Calculated properties

* double perovskite Sr2CrNbO6: HSE06 hybrid DFT (remark: not the ground state) theoretical bandgap energy 3.28 eV [measured: band gap = 2.36 eV (diffuse reflectance)]
* Mg2Sc2Cu intermetallic [#139]: PET-OMAD-S (machine-learned potential) C44 47.84 GPa, Poisson's ratio (Voigt–Reuss–Hill average) 0.245, longitudinal acoustic velocity (polycrystalline average) 5.465 km s⁻¹, polycrystalline transverse sound velocity 3.175 km s⁻¹, θD from the mean sound velocity 384.6 K